Within MS2, tetragonal AuBGeO4 (I-4, #82) (remark: doubtful: it includes the strain energy of another functional's geometry) is found to have an E_f of -1.27 eV/atom.
Within PBEsol, monoclinic Cs3RbCu2P2 (Pm, #6) (-1.2% (100) biaxial strain) is found to have a lowest zone-centre optic mode frequency (negative when imaginary) of 40.23 cm-1.
rhombohedral caesium hexafluoroosmate(V) (R-3m, #166) was studied in rSCAN (remark: doubtful: it includes the strain energy of another functional's geometry), where its E_f equals -2.44 eV/atom.
rhombohedral SrCa2TeO6 (R-3, #148) was studied in MACE-MPA-0+D3(BJ) (machine-learned potential), where its E_f equals -2.60 eV/atom.
tetragonal TiCo2Al2 (I4/mmm, #139) (pressure: 2 GPa) was studied in r2SCAN (remark: doubtful), where its average volume per atom equals 13.2 Å^3/atom.
MnGa2Se4 (I-42m) was studied in r2SCAN, where its E_f equals -0.78 eV/atom.
TaB3 (C2/m) was studied in r2SCAN, where its avg. NN distance at the Ta site (12 neighbors) equals 2.409 angstrom.
Within LDA, orthorhombic zinc metagermanate (Amm2, #38) is found to have a ΔE (vs. R-3 phase) of 145.3 meV per atom.
Within r2SCAN, InAlBP3 (P3m1) is found to have an E_f of -0.18 eV/atom.
monoclinic ScSbO4 (C2/m, #12) was studied in SevenNet-l3i5 (machine-learned potential), where its bulk elastic modulus equals 136 GPa.
hexagonal Ti2Hf3CN4 (P-6m2, #187) was studied in r2SCAN, where its lowest zone-centre optic mode frequency (negative when imaginary) equals 40.19 cm-1.
rutile GeO2 (P42/mnm) (+2% uniaxial strain along [110]) was studied in r2SCAN, where its static dielectric constant κ equals 14.1. Experiment gives unstrained GeO2 (P42/mnm) a static permittivity of 14.5 (single crystal, in the basal plane, infrared reflectance).
Within HSE06, monoclinic Be2Ge2PBiAs2 (C2, #5) is found to have a m_e* of 0.38 m₀.
orthorhombic WPd2 (Immm, #71) was studied in EAM (force field) (remark: without LO-TO splitting), where its highest-frequency Γ mode without LO–TO splitting equals 166 cm-1.
orthorhombic Sr6Mg3Zn2Cu (Cmmm, #65) was studied in HSE06, where its E_f equals -0.05 eV/atom.
Within PBEsol, Ca6SnO8 (Fm-3m) (at 1.5 GPa) is found to have an average volume per atom of 14.1 Å^3/atom.
tetragonal ScMnAsO (P4/nmm, #129) was studied in HISS, where its calculated energy gap equals 0.00 eV.
WAu5 (R32) was studied in HSE06, where its calculated energy gap equals 0.00 eV.
Within PBEsol, cubic LiMgHgAs (F-43m, #216) (remark: without LO-TO splitting) is found to have a highest-frequency Γ mode without LO–TO splitting of 250 cm-1.
Within PBEsol, ScInZr2B4 (Cmmm) is found to have an E_f of 0.14 eV/atom.
Within PET-MAD-S 1.6 (machine-learned potential), rhombohedral Mg3ZrRh4 (R-3m, #166) is found to have an E_f of -0.72 eV/atom.
Within PET-OMAD-S (machine-learned potential), Hf2AgCu (P4/mmm) is found to have an average volume per atom of 17.5 Å^3/atom.
tetragonal MgPt2Al (P4/mmm, #123) was studied in LAK (remark: doubtful), where its mean Fermi velocity ⟨v_F⟩ equals 10.44 10⁵ m/s.
Within LDA, rhombohedral RbBiSTe (R3m, #160) is found to have a calculated energy gap of 1.30 eV.
orthorhombic IrRu (Pmmn, #59) was studied in PBEsol, where its intrinsic resistivity at 300 K equals 6.8 μΩ-cm.
Within HSE06, cubic Cs3SeO4H (P-43m, #215) (at the lattice parameters of Cs3SO4H) is found to have a nearest-neighbor distance averaged over all atoms of 2.250 angstrom and an avg. NN distance at the Se site (4 neighbors) of 1.641 angstrom.
In3AlP4 (Pmm2) (on the lattice of In3AlAs4) was studied in evGW@r2SCAN, where its calculated smallest valence-to-conduction band gap at the same k-point equals 1.173 eV. Experimentally, In3AlP4 (alloy, P63mc) has a band gap of 2.05 eV (nanostructure, 300 K, cathodoluminescence).
epsilon-titanium(II) oxide (-2.4% (10-10) biaxial strain) was studied in LDA, where its mean density of states in a window of roughly ±0.2 eV centred on E_F equals 0.140 states/eV per atom, its elastic strain energy equals 18.70 meV per atom and its average in-plane stress (σ_xx + σ_yy)/2 (tensile > 0) equals -13.04 GPa.
Within PET-OMat-S (machine-learned potential), Mo3AsP2 (P-62c) is found to have an average volume per atom of 15.1 Å^3/atom.
rhombohedral AgGeP (R3m, #160) was studied in PBEsol, where its hole conductivity effective mass (directional harmonic mean) equals 0.266 m₀, its polycrystalline shear modulus in the Voigt-Reuss-Hill approximation equals 26.97 GPa, its Young's modulus (Voigt–Reuss–Hill average) equals 71.13 GPa, its C11 equals 107.6 GPa and its C12 equals 23.66 GPa.
TiAuIn2 (P4/mmm) was studied in PBEsol, where its mean density of states in a window of roughly ±0.4 eV centred on E_F equals 0.546 states/eV per atom.
tetragonal MgLa2SiO6 (I4/m, #87) (-2.4% (001) biaxial strain) was studied in r2SCAN (remark: without LO-TO splitting), where its highest-frequency Γ mode without LO–TO splitting equals 809 cm-1.